GeMoO4 (space group Cmmm) by DFT-r2SCAN → volume per atom 10.2 Å³/atom
ordered MgSe0.2S0.8 (space group R3m) by DFT-HSE06 → volume per atom 23.4 Å³/atom
Al2PN (space group I-42d) by DFT-r2SCAN → volume per atom 14.7 Å³/atom
Fe5Co4Al (space group P4/mmm) by DFT-r2SCAN → volume per atom 11.4 Å³/atom
Ag2GeTeSe2 (space group Cmc21) by DFT-r2SCAN → volume per atom 27.6 Å³/atom
SnSe (space group P213) by DFT-r2SCAN → volume per atom 29.4 Å³/atom; vs expt.: SnSe (Fm-3m): volume 27.27 Å³/atom (diffraction)
LiMgPdAgSb2 (space group Pmm2) by r2SCAN+rVV10 → volume per atom 20.9 Å³/atom
GaSiSe (space group R-3m) by r2SCAN+rVV10 → volume per atom 23.2 Å³/atom
ZnIn2SnAs4 (space group I-4) by rev-vdW-DF2 → volume per atom 27.3 Å³/atom
Pb4Zr3GeO12 (space group R3m) by DFT-HSE06 → volume per atom 13.7 Å³/atom
Zr4N3 (space group Pm-3m) by DFT-r2SCAN → volume per atom 13.8 Å³/atom
ZrNb2O (space group P4/nmm) by DFT-r2SCAN → volume per atom 15.2 Å³/atom
Y2Ti2O5S2 (space group I4/mmm) by r2SCAN+rVV10 → volume per atom 14.7 Å³/atom
Y2O3 (space group R-3c) by DFT-HSE06 → volume per atom 14.5 Å³/atom; vs expt.: Y2O3 (Ia-3): volume 14.89 Å³/atom (diffraction)
CsCu2Se2 (space group I4/mmm) by DFT-r2SCAN → volume per atom 24.1 Å³/atom
Sc2NiAl (space group Fm-3m) by DFT-r2SCAN → volume per atom 17.7 Å³/atom